Calculated properties

At the GGA-PBE level, rhombohedral Sb (space group R3̄m, no. 166) (under biaxial strain of +2% in the (0001) plane, other dimensions fixed) (remark: without LO-TO splitting) shows a top optical phonon of 143 cm⁻¹. Measurements on unstrained Sb (rhombohedral beta-phase (grey arsenic type), R-3m) find a highest zone-centre phonon of 149.2 cm⁻¹ (Raman spectroscopy).

According to MACE-MPA-0 (machine-learned potential), AgPSe₂ (space group C2/m, no. 12) (remark: doubtful: it relaxed to a cell whose proportions differ from the given one's by over 8%; without LO-TO splitting) has a top optical phonon of 288 cm⁻¹.

At the PBE+D3(BJ) level, ZrPtS₂Se₂ (space group P3̄m1, no. 164) (remark: without LO-TO splitting) shows a top optical phonon of 326 cm⁻¹.

According to PET-OMAD-S+D3(BJ) (machine-learned potential), GaP (remark: without LO-TO splitting) has a top optical phonon of 361 cm⁻¹. As measured, it has a highest zone-centre phonon of 364.8 cm⁻¹ (far-infrared ellipsometry).

According to GGA-PBE, GeSi₅N₈ (space group Pm, no. 6) (remark: without LO-TO splitting) has a top optical phonon of 1017 cm⁻¹.

According to GGA-PBE, Ga₃As₂Sb (space group P3m1, no. 156) (remark: without LO-TO splitting) has a top optical phonon of 246 cm⁻¹.

At the GGA-PBE level, PbZrO₃ (space group Amm2, no. 38) (remark: without LO-TO splitting) shows a top optical phonon of 531 cm⁻¹.

According to Stillinger-Weber (force field), an isolated sheet of WMoS₄ (remark: without LO-TO splitting) has a top optical phonon of 498 cm⁻¹.

According to MACE-MPA-0 (machine-learned potential), HfPbSi₂O₈ (space group I4̄m2, no. 119) (remark: without LO-TO splitting) has a top optical phonon of 918 cm⁻¹.

At the PET-OMat-S (machine-learned potential) level, WP (space group P6̄m2, no. 187) (+3% (0001) biaxial strain) (remark: without LO-TO splitting) shows a top optical phonon of 375 cm⁻¹.

According to PET-MAD-S 1.6+D3(BJ) (machine-learned potential), W₂MoS₆ (space group P3m1, no. 156) (under biaxial strain of +3% in the (0001) plane, other dimensions fixed) (remark: without LO-TO splitting) has a top optical phonon of 426 cm⁻¹.

According to MACE-MPA-0 (machine-learned potential), Li₂CS₃ (space group P6₃/mcm, no. 193) (remark: without LO-TO splitting) has a top optical phonon of 840 cm⁻¹.

According to MACE-MPA-0 (machine-learned potential), breathing pyrochlore CuInCr₄S₈ (remark: without LO-TO splitting) has a top optical phonon of 359 cm⁻¹.

At the PET-OMat-S (machine-learned potential) level, Ca₂TiMnO₆ (space group P4/mmm, no. 123) (remark: not the ground state; without LO-TO splitting) shows a top optical phonon of 722 cm⁻¹.

According to PET-OMat-S (machine-learned potential), zinc-blende FeN (space group F-43m) (-1.6% uniaxial strain along [110]) (remark: without LO-TO splitting) has a top optical phonon of 615 cm⁻¹.

According to PET-OMat-S+D3(BJ) (machine-learned potential), an isolated sheet of SbScSe₂Te (remark: without LO-TO splitting) has a top optical phonon of 267 cm⁻¹.